{"compound": "ZrI2", "space_group": "Pnma", "method": "vdW-DF3-opt2", "magnetic moment [μ_B/atom]": 0.00}
{"compound": "pyrite iridium disulfide", "measured": "IrS2 (Pnma): volume 16.54 Å³/atom (diffraction)", "method": "DFT (r2SCAN)", "volume per atom [Å³/atom]": 15.6}
{"compound": "VCrSi₄", "space_group": "#65", "method": "DFT (r2SCAN)", "enthalpy of formation [eV per atom]": -0.32}
{"compound": "TlPb₂Ta₃O₁₀", "space_group": "#123", "method": "DFT (r2SCAN)", "remark": "or more", "electron effective mass in the heaviest direction [m_0]": 50}
{"compound": "potassium hexaboride (KB₆)", "space_group": "#221", "method": "PBEsol, at 300 K with vibrations", "atomic volume at room temperature with phonon contributions (PBEsol) [Å³/atom]": 10.72}
{"compound": "Rb3SnSbH2", "space_group": "R3m", "method": "hybrid DFT (HSE06)", "calculated Eg (direct) [eV]": 1.69}
{"compound": "Sc₃ZrN₄", "space_group": "#221", "method": "phonons alone in r2SCAN, at 300 K", "electron λ_mfp (300 K, r2SCAN) [nm]": 16.2}
{"compound": "RbY₂F₇", "space_group": "#65", "method": "DFT (r2SCAN)", "enthalpy of formation [eV per atom]": -4.19}
{"compound": "C14 Laves phase Na₂Ba", "space_group": "#194", "system": "wavelength: 633, thickness: 10", "method": "DFT (r2SCAN)", "minimum ħω_p over polarizations [eV]": 1.90, "ratio of the second-largest to the largest principal plasma energy": 1, "reflectance at 633 nm [%]": 76, "plasmonic figure of merit −ε′/ε″ at 633 nm": 1.98, "lightness in CIE L*a*b* colour space": 89, "a*": -3}
{"compound": "Ge₃SeS₂", "space_group": "#36", "method": "DFT (r2SCAN)", "remark": "without LO-TO splitting", "top zone-centre optical mode [cm^-1]": 309}
{"compound": "Ba₄Sn₃", "space_group": "#220", "method": "a learned potential, at 300 K with vibrations, on a structure that the potential relaxed and DFT didn't", "volume at room temperature from a machine-learned potential including vibrational effects [Å³/atom]": 41.22}
{"compound": "defect chalcopyrite cadmium indium telluride", "method": "r2SCAN+rVV10", "calculated Kane energy at the minimum direct band gap [eV]": 7.40, "calculated optical absorption edge minus bandgap [eV]": 0.08}
{"compound": "potassium tetrafluoroaluminate (KAlF₄)", "space_group": "#38", "method": "DFT (r2SCAN)", "magnetic moment [μ_B/atom]": 0.00}
{"compound": "BaGe₂F", "space_group": "#129", "method": "DFT (PBEsol)", "volume per atom [Å³/atom]": 21.8}
{"compound": "Rb₂Ag₃BH₄", "space_group": "#143", "method": "r2SCAN+rVV10, for the best-conducting or the mean polarisation", "photon energy at which the interband ε2 reaches 1 for the best-conducting or the mean polarization [eV]": 0.45, "lowest plasmon resonance energy (max-conductivity or avg. polarization) [eV]": 2.98}
{"compound": "Ca₂Ga₂O₂Se₃", "space_group": "#164", "method": "r2SCAN, with a core hole", "mean EB(Se 3d5/2) with the core hole included [eV]": 54.44, "ΔEB of Se 3d5/2 (max − min over sites) [eV]": 2.92}